Calculated properties

Within rev-vdW-DF2, γ-Ni2Zn11 (remark: not checked against measurements) is found to have a ΔHf of -0.15 eV/atom.

In the lab, OsAl (Pm-3m) shows a formation enthalpy of -77 kJ/mol (powder, direct synthesis calorimetry). OsAl (Pm-3m, no. 221) was studied in r²SCAN+rVV10 on rescaled r²SCAN geometries, where its ΔHf equals -0.46 eV/atom.

Sc2C (P-3m1) was studied in RPBE//rev-vdW-DF2 (remark: not checked against measurements), where its ΔHf equals -0.43 eV/atom.

Within rev-vdW-DF2, TiZn16 (Cmcm, no. 63) (remark: not checked against measurements) is found to have a ΔHf of -0.06 eV/atom.

In the lab, Pt8Al21 (I41/a) shows a formation enthalpy of -2088 kJ/mol (quoted from the de Boer and Pretorius compilations). Pt8Al21 (I41/a, no. 88) was studied in optB88-vdW//rev-vdW-DF2, where its ΔHf equals -0.78 eV/atom.

VBr2 (C2/m) was studied in RPBE//rev-vdW-DF2 (remark: not checked against measurements; open d shells are described poorly without a U), where its ΔHf (from solid V and Br₂ gas) equals -0.86 eV/atom.

When V2O3 (R-3c) is measured, the formation enthalpy is -1218.8 kJ/mol (hexagonal, 298 K). corundum V2O3 (R-3c) was studied in optB88-vdW//rev-vdW-DF2 (remark: not checked against measurements; open d shells are described poorly without a U), where its ΔHf equals -2.54 eV/atom.

γ-titanium monohydride (P42/mmc, no. 131) was studied in r²SCAN+rVV10//rev-vdW-DF2 (remark: not checked against measurements), where its ΔHf equals -0.45 eV/atom.